Formula  Space group  Case  Theory  Remark  Result  measured
CrAl4  Im-3m  -  HSE06  -  calculated band gap 0.26 eV  -
TiAl  P-6m2  -  LDA  -  calculated band gap 0.00 eV  TiAl (P4/mmm): band gap = 0 eV (metallic, no gap)
K3O4Br  I4/mmm  -  r²SCAN  -  lowest optical phonon at the zone centre (negative if imaginary) 38.10 cm⁻¹  -
SiGeO4  P1  -  PBEsol  -  static dielectric constant 4.6  -
PdAu2InSb2  P-4m2  -  PBEsol  without LO-TO splitting  highest zone-center phonon frequency 160 cm⁻¹  -
HfO2  P42/nmc  +1% uniaxial strain along [110]  r²SCAN  without LO-TO splitting  highest zone-center phonon frequency 668 cm⁻¹  unstrained HfO2 (monoclinic, P21/c): highest zone-centre phonon = 774 cm⁻¹ (highest Raman-active mode, Raman spectroscopy)
Ba4PtP  P2/m  biaxial ε_∥ = +0.5%, (010) plane  MACE-MPA-0 (machine-learned potential)  -  volume 49.3 Å³ per atom  -
VNb2  I4/mmm  using the VW2 cell parameters  HISS  -  density of states within about 0.2 eV of the Fermi level 1.122 states/eV per atom; mean Fermi velocity 5.161 10⁵ m/s  -
Na2MnSnI6  R3  -  HSE06  -  formation energy -1.04 eV per atom  -
ZnCd2S2Se  Imm2  -  PBEsol  doubtful  mean electronic relative permittivity 6.834; long-wavelength refractive index (mean over directions) 2.614  -
vacancy-ordered double perovskite Cs2TeBr6  Fm-3m  -  PBEsol  -  bulk modulus 12 GPa  bulk modulus = 14 GPa (powder, synchrotron X-ray diffraction to 10.3 GPa in neon)
Ca2CdSO6  R-3  -  HSE06  -  lowest optical phonon at the zone centre (negative if imaginary) 131.6 cm⁻¹  -
KAgF2  P63/mmc  -  PBEsol  -  volume 16.2 Å³ per atom  -
CsRbNaIrCl6  F-43m  -  r²SCAN  doubtful: the cell and its end members may not have kept one structure  energy of mixing from Rb2NaIrCl6 and Cs2NaIrCl6 in the Fm-3m structure 1.323 meV/atom  -
Bi7SbSe12  Pm  -  rVV10  -  bulk modulus 31 GPa  -
AlB3N3P  R3m  -  PBEsol  without LO-TO splitting  highest zone-center phonon frequency 1145 cm⁻¹  -